First-principles data

[r2SCAN+D3(BJ)] WS₂ (tungsten sulfide) in No. 187: V/N = 19.6 Å³ per atom; vs observed: WS2 (R3m): volume = 17.74 Å³/atom (diffraction)
[PBEsol] Cd₅MgSe₄Te₂ in No. 156, -0.8% uniaxial deformation along [11-20]: V/N = 29.7 Å³ per atom
[PBEsol] Mn-Fe-Al compound MnFe₂Al in No. 139: V/N = 11.1 Å³ per atom
[r²SCAN] ordered Cd₀.₂Hg₀.₈Se in No. 82: V/N = 29.5 Å³ per atom